crystal  symmetry  functional  V/N [Å3/atom]  measured
Nb$_3$B$_4$  Immm  r²SCAN+SOC  10.5  volume 10.97 Å³/atom (diffraction)
Hf2WGa3  R-3m  GGA-PBEsol  16.8  -